{"formula": "AlIn₂Sb₃", "sg": "Cmc2₁, no. 36", "xc": "HSE06", "theoretical Eg [eV]": 0.91}
{"formula": "CdAg₂GeS₃Se", "sg": "Cm, no. 8", "xc": "HSE06", "theoretical Eg [eV]": 1.42}
{"formula": "SnTiHfO₆", "sg": "P312, no. 149", "xc": "HSE06", "theoretical Eg [eV]": 3.65}
{"formula": "Al₂Ti₅", "sg": "C2/m, no. 12", "case": "pressurized to 3 GPa", "xc": "optB88-vdW", "theoretical Eg [eV]": 0.00}
{"formula": "WSi₃C₄", "sg": "Amm2, no. 38", "xc": "GFN1-xTB (tight binding)", "theoretical Eg [eV]": 0.00}
{"formula": "RhMo₃", "sg": "Pm-3n, no. 223", "xc": "HSE06", "theoretical Eg [eV]": 0.00}
{"formula": "ordered Ir₃Si₀.₅Ge₀.₅", "sg": "I-42m, no. 121", "case": "[001] axis strained uniaxially by +2.25%", "xc": "PBEsol", "theoretical Eg [eV]": 0.00}
{"formula": "ZrLiNaSe₃", "sg": "C2/m, no. 12", "xc": "HSE06", "theoretical Eg [eV]": 1.87}
{"formula": "ZnAg₂SiS₂Te₂", "sg": "C2, no. 5", "xc": "HSE06", "theoretical Eg [eV]": 1.64}
{"formula": "A15 V3Pt", "sg": "Pm-3n", "case": "+1.5% uniaxial strain along [110]", "xc": "WC", "theoretical Eg [eV]": 0.00, "measured": "unstrained V3Pt (Pm-3n): band gap 0 eV (a metal, no gap)"}
{"formula": "ordered Hf₀.₇₅Zr₀.₂₅Cl₂", "sg": "R3m, no. 160", "xc": "BEEF-vdW", "theoretical Eg [eV]": 0.84}
{"formula": "ordered Ba₀.₅Ca₀.₅HOAt", "sg": "Cm, no. 8", "xc": "HSE06", "theoretical Eg [eV]": 3.58}